{"compound": "CdLiRbO₂", "space_group": "C2/m, No. 12", "system": "biaxially strained by +1% in the (001) plane", "method": "r²SCAN", "lattice parameter a [Å]": 11.60, "b [Å]": 3.650, "cell parameter along the c axis [Å]": 7.905, "calculated density [g/cm3]": 4.790, "average nearest-neighbor distance [Å]": 2.214, "shortest Li nearest-neighbour distance [Å]": 1.987}
{"compound": "LuSeF", "space_group": "P4/nmm, No. 129", "method": "r²SCAN", "lattice parameter a [Å]": 3.785, "cell parameter along the c axis [Å]": 7.036, "calculated density [g/cm3]": 8.991, "average nearest-neighbor distance [Å]": 2.567, "minimum pair distance r_min around Lu sites [Å]": 2.425}
{"compound": "L12 SnPt₃", "space_group": "Pm3̄m, No. 221", "method": "r²SCAN", "lattice parameter a [Å]": 4.025, "calculated density [g/cm3]": 17.92, "average nearest-neighbor distance [Å]": 2.846, "experiment": "a = 3.998 Å (Cu3Au type (L1_2), from Sn-rich two-phase alloys, X-ray diffraction)"}
{"compound": "Al₄GaInN₃P₃", "space_group": "Cm, No. 8", "system": "-3% strain applied along the [100] axis", "method": "r²SCAN", "lattice parameter a [Å]": 17.98, "b [Å]": 3.591, "cell parameter along the c axis [Å]": 5.790, "calculated density [g/cm3]": 3.796, "average nearest-neighbor distance [Å]": 2.041, "shortest In nearest-neighbour distance [Å]": 2.184}
{"compound": "NiPtTi₂Ge₂", "space_group": "R3m, No. 160", "system": "+2% strain applied along the [0001] axis", "method": "r²SCAN", "lattice parameter a [Å]": 4.071, "cell parameter along the c axis [Å]": 20.51, "calculated density [g/cm3]": 8.373, "average nearest-neighbor distance [Å]": 2.471, "shortest Ni nearest-neighbour distance [Å]": 2.440, "maximum distance from Ni to its first-shell neighbors [Å]": 2.486}
{"compound": "Cu₂VNbGe₄", "space_group": "P4mm, No. 99", "method": "PBEsol", "lattice parameter a [Å]": 3.624, "cell parameter along the c axis [Å]": 8.703, "calculated density [g/cm3]": 8.158, "average nearest-neighbor distance [Å]": 2.527}
{"compound": "ordered In₀.₅Ga₀.₅S₀.₇₅Se₀.₂₅", "space_group": "Cm, No. 8", "system": "biaxially strained by +3% in the (100) plane", "method": "r2SCAN+D3(BJ)", "lattice parameter a [Å]": 15.96, "b [Å]": 3.871, "cell parameter along the c axis [Å]": 6.725, "calculated density [g/cm3]": 4.392, "average nearest-neighbor distance [Å]": 2.414, "shortest Ga nearest-neighbour distance [Å]": 2.329}
{"compound": "1T-SnSe2", "space_group": "P-3m1", "method": "HSE06+D3", "lattice parameter a [Å]": 3.814, "cell parameter along the c axis [Å]": 6.352, "calculated density [g/cm3]": 5.742, "average nearest-neighbor distance [Å]": 2.699, "shortest Se nearest-neighbour distance [Å]": 2.699, "maximum distance from Se to its first-shell neighbors [Å]": 2.699, "experiment": "a = 3.83 Å (CdI2-type layered, single crystal, HRTEM), density 6.01 g/cm³ (trigonal)"}
{"compound": "KC2N2Br", "space_group": "C2/m", "method": "PBEsol", "lattice parameter a [Å]": 7.321, "b [Å]": 4.417, "cell parameter along the c axis [Å]": 9.069, "calculated density [g/cm3]": 1.940, "average nearest-neighbor distance [Å]": 1.601, "β (conventional cell) [deg]": 93.42}
{"compound": "ScPt2Cd", "space_group": "Fmmm", "method": "r²SCAN", "lattice parameter a [Å]": 5.952, "b [Å]": 5.953, "cell parameter along the c axis [Å]": 7.666, "calculated density [g/cm3]": 13.39, "average nearest-neighbor distance [Å]": 2.846, "mean bond length at the Cd site for 12-fold coordination [Å]": 2.890}
{"compound": "Ta₂AlScO₈", "space_group": "Cmmm, No. 65", "method": "HSE06", "lattice parameter a [Å]": 6.461, "b [Å]": 6.710, "cell parameter along the c axis [Å]": 6.116, "calculated density [g/cm3]": 7.037, "average nearest-neighbor distance [Å]": 1.956}
{"compound": "TaNb4N5", "space_group": "P-6m2", "method": "PBEsol", "lattice parameter a [Å]": 2.933, "cell parameter along the c axis [Å]": 14.30, "calculated density [g/cm3]": 9.705, "average nearest-neighbor distance [Å]": 2.214}
{"compound": "CaAgF4", "space_group": "I4/mcm", "method": "r²SCAN", "lattice parameter a [Å]": 5.504, "cell parameter along the c axis [Å]": 10.87, "calculated density [g/cm3]": 4.519, "average nearest-neighbor distance [Å]": 2.144, "experiment": "a = 5.493, c = 10.86 Å (KBrF4 type)"}
{"compound": "ordered Sc₀.₅Al₀.₅N", "space_group": "R3̄m, No. 166", "system": "biaxially strained by +1% in the (0001) plane", "method": "r²SCAN", "lattice parameter a [Å]": 3.063, "cell parameter along the c axis [Å]": 29.60, "calculated density [g/cm3]": 4.143, "average nearest-neighbor distance [Å]": 2.140, "shortest Al nearest-neighbour distance [Å]": 2.093, "maximum distance from Al to its first-shell neighbors [Å]": 2.113}
{"compound": "Pt₂HfSe₅Te", "space_group": "Cm, No. 8", "method": "r2SCAN+rVV10", "lattice parameter a [Å]": 14.24, "b [Å]": 3.766, "cell parameter along the c axis [Å]": 8.374, "calculated density [g/cm3]": 8.372, "average nearest-neighbor distance [Å]": 2.544, "β (conventional cell) [deg]": 105.5}
{"compound": "Ru₂MoNb₃", "space_group": "Cmmm, No. 65", "method": "r²SCAN", "lattice parameter a [Å]": 4.484, "b [Å]": 13.48, "cell parameter along the c axis [Å]": 3.183, "calculated density [g/cm3]": 9.955, "average nearest-neighbor distance [Å]": 2.737, "shortest Nb nearest-neighbour distance [Å]": 2.723}